Benchmark for Ag2Cu2O3 (I41/amd)

Volume. Calculations give 13.78 Å³/atom with SevenNet-l3i5 (machine-learned potential), 13.19 Å³/atom with r²SCAN, 13.42 Å³/atom with HSE, 13.26 Å³/atom with r2SCAN+U, 13.76 Å³/atom with GGA-PBE, 13.01 Å³/atom with r2SCAN+rVV10 and 13.73 Å³/atom with MACE-MPA-0 (machine-learned potential). Experiment gives 13.22 Å³/atom (diffraction).

Lattice constant a. Calculations give 5.885 Å with r²SCAN. Measurements give 5.898 Å (single crystal, single-crystal X-ray diffraction) and 5.886 Å (diffraction).

Lattice constant c. Calculations give 10.72 Å with r²SCAN. Measurements give 10.687 Å (diffraction) and 10.714 Å (single crystal, single-crystal X-ray diffraction).